{"compound": "magnesium cadmium mercury telluride (MgCdHg2Te4)", "space_group": "Pm", "method": "DFT-PBEsol", "Debye temperature from elastic constants [K]": 146.2}
{"compound": "V-Rh compound VRh", "space_group": "P2/m", "measured": "VRh (P4/mmm): volume 13.58 Å³/atom (diffraction)", "method": "vdW-DF3-opt1", "volume [Å^3/atom]": 13}
{"compound": "Mg-Sn compound Mg7Sn", "space_group": "P-6m2", "method": "BEEF-vdW", "remark": "doubtful: the k-mesh, or the interpolation on it, may be too coarse", "average DOS within approximately ±0.2 eV of the Fermi level [states/eV per atom]": 0.458}
{"compound": "antiperovskite Mn3ZnN", "space_group": "Pm-3m", "measured": "ordered moment 0.617 μB (cubic, for Mn, 4.2 K, Mn I site)", "method": "DFT-PBEsol", "remark": "doubtful: two programs disagree under PBEsol", "average DOS within approximately ±0.4 eV of the Fermi level [states/eV per atom]": 0.913, "largest on-site spin moment [μB]": 1.172}